First-principles data

HfZr2Pt4Sb4 (space group I-42m); WC (remark: doubtful: it includes the strain energy of another functional's geometry); E_f -0.88 eV atom⁻¹
Pt₇Sn (space group Fm3̄m, no. 225); OFR2; E_f -0.18 eV atom⁻¹
AgCdSbS4 (space group C2), C2 order; PBEsol; E_f -0.07 eV atom⁻¹
Li₂ZnSn (space group F4̄3m, no. 216); r2SCAN; E_f -0.35 eV atom⁻¹
B₇NP₆ (space group R3m, no. 160); vdW-DF2 (remark: doubtful: it includes the strain energy of another functional's geometry); E_f -0.30 eV atom⁻¹
Y₂Ni₃AlGe₄ (space group P4̄m2, no. 115); r2SCAN+rVV10; E_f -0.72 eV atom⁻¹
AsTlF₆ (space group R3̄, no. 148); HSE06 (remark: doubtful: it includes the strain energy of another functional's geometry); E_f -1.90 eV atom⁻¹
NaBiW2S8 (space group C2/m); PBEsol; E_f -0.44 eV atom⁻¹
VPd₂Au (space group P4/mmm, no. 123); r2SCAN; E_f -0.21 eV atom⁻¹
Ni₅Ag₃In₄ (space group P3m1, no. 156); PBEsol; E_f 0.01 eV atom⁻¹
La4Tl2O (space group I4/mmm); r2SCAN+D3(BJ)-ATM; E_f -1.22 eV atom⁻¹
Y₄Ga₅Ge (space group C2/m, no. 12); PBEsol; E_f -0.64 eV atom⁻¹
Bi₁₀Te₃ (space group R3̄m, no. 166); LDA (remark: doubtful: it includes the strain energy of another functional's geometry); E_f -0.08 eV atom⁻¹
CsCl-type BaO; HSE06 (remark: doubtful: it includes the strain energy of another functional's geometry); E_f -2.24 eV atom⁻¹ [experiment: BaO (NaCl type, Fm-3m): formation enthalpy = -2.868 eV/atom (298 K)]
CdLa₂MnO₆ (space group R3̄, no. 148); PBEsol; E_f -2.57 eV atom⁻¹
BaCdIrZn₆ (space group P3m1, no. 156); HSE06; E_f -0.05 eV atom⁻¹
Ga₅Al₃N₄As₄ (space group R3m, no. 160); PBEsol; E_f -0.25 eV atom⁻¹
Sc4ZrAg5 (space group P4/mmm); PBEsol; E_f -0.24 eV atom⁻¹
1T-HfSe₂ (space group P3̄m1, no. 164); MS2 (remark: doubtful: it includes the strain energy of another functional's geometry); E_f -1.37 eV atom⁻¹
Sc₂GeSe₄ (space group C2/m, no. 12); PBEsol; E_f -1.26 eV atom⁻¹
PtGe (space group P6₃/mmc, no. 194); optB88-vdW; E_f -0.32 eV atom⁻¹ [experiment: PtGe (Pnma): formation enthalpy = -91 kJ/mol (by direct synthesis calorimetry)]
TiRuPd₂Si₅ (space group P3m1, no. 156); WC (remark: doubtful: it includes the strain energy of another functional's geometry); E_f -0.39 eV atom⁻¹
CdSnF₆ (space group R3̄, no. 148); optB86b-vdW (remark: doubtful: it includes the strain energy of another functional's geometry); E_f -2.46 eV atom⁻¹
MnFePtNi₅ (space group Amm2, no. 38); LDA (remark: doubtful: it includes the strain energy of another functional's geometry); E_f -0.04 eV atom⁻¹
WRuCo (space group P6₃/mmc, no. 194); HSE06 (remark: doubtful: it includes the strain energy of another functional's geometry); E_f 0.21 eV atom⁻¹
BaPbTa₂S₆ (space group P4/mmm, no. 123); HSE06 (remark: doubtful: it includes the strain energy of another functional's geometry); E_f -1.08 eV atom⁻¹
Ta₂MoSi₂C₅ (space group P3m1, no. 156), P3m1 atomic arrangement with 36% mixed pairs; r2SCAN; E_f 0.03 eV atom⁻¹
PuPt (space group Pm3̄m, no. 221); r2SCAN; E_f -0.87 eV atom⁻¹
CdZn₃Se₄ (space group I4̄2m, no. 121); MACE-MPA-0 (machine-learned potential); E_f -0.70 eV atom⁻¹
EuLi₄P₃ (space group P4/mmm, no. 123); optPBE-vdW; E_f -0.88 eV atom⁻¹
NpRh₂Ge₂ (space group I4/mmm, no. 139); MACE-MPA-0 (machine-learned potential); E_f -0.55 eV atom⁻¹
La3NdTe4Cl4 (space group P-1); PBEsol; E_f -1.98 eV atom⁻¹